DFT results

Crystal, Symmetry, Method, Calculated band gap [eV], measured
Ba2GdRuO5N, I4mm, HSE06, 1.48, -
SiO2, I-43m, HSE06, 7.50, "SiO2 (P3221): optical gap 8.5 eV (the onset of absorption, not the exciton's peak, at 80 K, by optical absorption, on a single crystal)"